SCAN run on ordered InSe₀.₂₅S₀.₇₅ (space group #221) (remark: doubtful: it includes the strain energy of another functional's geometry) finished: formation enthalpy = -0.49 eV per atom
DFT (LDA) run on GaNaS₂ (space group #122) finished: calculated VBM–CBM gap = 2.37 eV
DFT-r2SCAN run on Th₂N₂BrCl (space group #11), selenium substitutional on bromine, 1 in 4 finished: cell spin magnetic moment = 1 Bohr magnetons, largest local spin magnetic moment μ_spin = 0.403 Bohr magnetons
DFT-PBE run on NbTaAsP (space group #44), (010) face, 5.1 Å film finished: work function Φ = 4.46 eV
PBE+rVV10L run on GaAlIn₂P₂As₂ (space group #42), lead substitutional on aluminum, 1 in 4 finished: calculated HOMO-LUMO energy gap ΔE_HL = 0.000 eV
PBE+D3(BJ) run on MgNSe₃ (space group #148), two-dimensional crystal, 1 layer finished: cleavage energy E_cl = 0.44 J/m2
DFT-PBEsol run on HfTiSi4 (space group Amm2), Ga substituting for Si (site 3 of 4), 5% Ga finished: unit-cell edge length a = 3.599 Å, lattice parameter b = 3.594 Å, lattice parameter c = 13.90 Å, average distance from the dopant site to its 8 nearest neighbors = 2.657 Å, change in average atomic volume = 0.420 %
WC run on Fe, slab cut parallel to the (110) plane, about 10 Å thick, with Ru for the outermost Fe finished: DOS near E_F (about ±0.2 eV) = 1.221 states/eV per atom, near-E_F spin polarization = 10.56 %, largest local spin magnetic moment μ_spin = 2.435 Bohr magnetons
DFT-r2SCAN run on ordered Si₀.₅Ge₀.₅ (space group #187), aluminum substitutional on silicon (next to 4 Si), 1 in 36 (remark: doubtful) finished: substitution energy E_sub = 0.34 eV
DFT-PBEsol run on BiAuTe₄ (space group #10), (100) face, 11.7 Å film finished: surface energy = 0.24 J/m2
DFT-PBE run on ZnNaH₃ (space group #221), magnesium substitutional on sodium, 1 in 8 finished: DOS near E_F (about ±0.4 eV) = 0.038 states/eV per atom
LDA (VWN) run on Ti4Ni4GeSi3 (space group Pm) (remark: doubtful: the average over energy may be far from the value at the Fermi level itself, and can even change the other way) finished: DOS near E_F (about ±0.4 eV) = 0.539 states/eV per atom
DFT-PBEsol run on TiN (space group #71), neutral nitrogen vacancy, under +1% of biaxial strain in the (110) plane, 32-atom cell finished: average outward displacement of the defect's nearest neighbors = 0.098 Å, largest atomic shift in the host crystal = 0.105 Å
DFT-PBEsol run on FeCo, slab cut parallel to the (010) plane, about 10 Å thick ({110} on the underlying cubic axes), with Mn for the outermost Fe finished: magnetization M = 2.30 μB per atom
GLLB-SC run on BN (space group #187), two-dimensional crystal, 2 layers finished: calculated minimum direct energy gap = 7.696 eV; vs observed: BN (hexagonal (layered), P63/mmc): smallest direct gap 6.42 eV (film, 300 K, photocurrent excitation spectroscopy)
vdW-DF run on Ba2CaMoO6 (space group Fm-3m), (110) surface, 12.0 Å film finished: electron affinity χ = 2.79 eV